DFT results

## TlNiP3O9 [R3]
r²SCAN+U results
density: 3.88 g/cm³
energy above competing phases: -11 meV/atom

## V4CuLi3O12 [C2, monoclinic]
r²SCAN results
density: 3.10 g/cm³
energy above competing phases: 5 meV/atom
cohesive energy: 5.45 eV/atom

## GaBeCuSe3 [Cm, monoclinic], (112) face
r²SCAN+rVV10 results
surface energy: 0.6 J/m2

## NiMo3B3 [Cmcm, orthorhombic]
r²SCAN results
bulk modulus: 319 GPa

## Sc2NCl [R-3m, rhombohedral]
r²SCAN results
shear modulus: 64 GPa
Young's modulus: 159 GPa

## Sn2Zn2SbP3 [C2, monoclinic]
HSE06, with r²SCAN's spin-orbit correction results
calculated band gap in the cell: 0.99 eV

## gallium antimonide
r²SCAN results
volume: 29 Å³/atom

## Sn4IrLi [I4/mcm, tetragonal]
r²SCAN results
bulk modulus: 80 GPa

## Ti2AlO5 [Cmc21, orthorhombic]
r²SCAN+U results
bulk modulus: 194 GPa

## V5Ba5O14 [P-3m1, trigonal]
r²SCAN results
shear modulus: 43 GPa
Young's modulus: 113 GPa

## Ti5B6 [Cmmm, orthorhombic]
r²SCAN results
formation energy: -1.0 eV/atom

## CaSO4·2H2O [C2/c, monoclinic]
r²SCAN+rVV10 results
net magnetic moment: 0.0 μB/atom

## V2HoCaO6 [Pc, monoclinic]
HSE results
volume: 11 Å³/atom

## Sr3AsP2 [P-62m, hexagonal]
r²SCAN+rVV10 results
shear modulus: 28 GPa
Young's modulus: 70 GPa

## Ru5WSi4 [P4/mmm, tetragonal]
r²SCAN results
bulk modulus: 293 GPa

## LiYRuH6 [F-43m]
r²SCAN results
energy to give off H2: 1.48 eV per molecule
mass that the first step gives off as H2: 1.61 %

## Cd3AuSc4 [P4/mmm, tetragonal], (104) face
r²SCAN results
work function: 3.9 eV

## GaFe3Er2 [R-3m, rhombohedral]
r²SCAN results
density: 9.52 g/cm³
energy above competing phases: 74 meV/atom
states at Fermi level: 0.64 per eV per atom

## Rb6O2Te [P4/mmm]
r²SCAN results
formation energy: -1.1 eV/atom

## ZnSr2TeO6 [C2/m, monoclinic]
r²SCAN results
calculated least direct gap: 2.42 eV
lab value: band gap 4.14 eV (powder, 298 K, diffuse reflectance)

## quadruple perovskite Fe4Cu3EuO12, (310) face
r²SCAN results
surface energy: 1.4 J/m2

## Ru2BiO6 [P-31m, trigonal]
r²SCAN+DMFT at 600 K results
magnetic ions' share of the states at the poorer edge of the gap by DMFT, taken as 0 if there is no gap or a wide band sets it: 0.00 %

## NaGe3P3 [Pmc21]
r²SCAN results
net magnetic moment: 0.0 μB/atom

## Al3Pd4Ge [R3, rhombohedral]
r²SCAN results
shear modulus: 69.4 GPa
Young's modulus: 182 GPa